DFT results

ZnTe in F-43m
functional: RPBE
remark: without LO-TO splitting
highest Γ-point phonon frequency: 158 cm-1
experiment: highest zone-centre phonon 177 cm⁻¹ (zinc blende, single crystal, 300 K, off-resonance Raman)

rock-salt LiCl
functional: SCAN
remark: without LO-TO splitting
highest Γ-point phonon frequency: 199 cm-1
experiment: LiCl (Fm-3m): highest zone-centre phonon 201 cm⁻¹ (film, far-infrared transmission)